DFT-HSE06 predicts that hexagonal GaS has a calculated maximum gap around the Fermi energy of 2.393 eV and a calculated E$_{gap}$ (HOMO-LUMO) of 2.393 eV. When GaS (P63/mmc) is measured, the band gap is 2.52 eV (layered hexagonal, photoconductivity spectroscopy).

r2SCAN+D3(BJ) gives Cd3Zn5S4Se4 (space group P3m1) a calculated maximum gap around the Fermi energy of 1.248 eV and a calculated E$_{gap}$ (HOMO-LUMO) of 1.248 eV.

DFT-HSE06 gives Cd substituting for Al (4-fold site) in Ca2Al2O5 (space group Ima2) (1 in 8) a calculated maximum gap around the Fermi energy of 3.947 eV, a calculated E$_{gap}$ (HOMO-LUMO) of 0.136 eV, a M$_{tot}$ per cell of 1 μB and a highest spin magnetic moment among all atomic sites of 0.256 μB.

DFT-r2SCAN predicts that S substituting for O (site 1 of 3) in La2Si2O7 (space group C2/m) (1 in 21) has a calculated maximum gap around the Fermi energy of 4.595 eV and a calculated E$_{gap}$ (HOMO-LUMO) of 4.595 eV.

DFT-HSE06 gives C substituting for N (4-fold site) in Ca2VN3 (space group Cmc21) (1 in 18) a calculated maximum gap around the Fermi energy of 1.647 eV, a calculated E$_{gap}$ (HOMO-LUMO) of 1.647 eV, a M$_{tot}$ per cell of 1 μB and a highest spin magnetic moment among all atomic sites of 0.401 μB.

DFT-HSE06 predicts that neutral interstitial Cu (Cu$_{i}$) in rhombohedral LiSbS$_{2}$ (space group R$\bar{3}$) (simulation box of 48 atoms) has a calculated maximum gap around the Fermi energy of 1.695 eV and a calculated E$_{gap}$ (HOMO-LUMO) of 0.000 eV.

GW (G₀W₀@r2SCAN) gives the neutral Cu self-interstitial (Cu$_{i}$) in tetragonal BeCu$_{2}$Cl$_{4}$ (space group I$\bar{4}$2m) (simulation box of 35 atoms) (remark: doubtful) a calculated maximum gap around the Fermi energy of 1.600 eV.

HSE12s gives W substituting for Mo in a sheet of Cu2MoSe4 (1 in 4) a calculated maximum gap around the Fermi energy of 1.689 eV and a calculated E$_{gap}$ (HOMO-LUMO) of 1.689 eV.

r2SCAN0 gives a substitutional Nb impurity at the Ti site (Nb$_{Ti}$) in monoclinic V$_{2}$Ti$_{2}$O$_{7}$ (space group C2/m) (substitution level 1/6) a calculated maximum gap around the Fermi energy of 1.887 eV, a M$_{tot}$ per cell of 13 μB and a highest spin magnetic moment among all atomic sites of 2.009 μB.

DFT-PBEsol gives a sheet of In3Ga3STe5 a calculated maximum gap around the Fermi energy of 1.159 eV and a calculated E$_{gap}$ (HOMO-LUMO) of 1.159 eV.

GW (G₀W₀@r2SCAN) predicts that orthorhombic MgSeO$_{3}$ (space group Pnma) has a calculated maximum gap around the Fermi energy of 6.303 eV and a calculated E$_{gap}$ (HOMO-LUMO) of 6.303 eV.

DFT-HSE06 predicts that a neutral vacant K site (Va$_{K}$) in tetragonal CsKNa$_{2}$Te$_{2}$ (space group P4mm) (simulation box of 24 atoms) has a calculated maximum gap around the Fermi energy of 2.662 eV, a calculated E$_{gap}$ (HOMO-LUMO) of 0.000 eV, a M$_{tot}$ per cell of 1 μB and a highest spin magnetic moment among all atomic sites of 0.162 μB.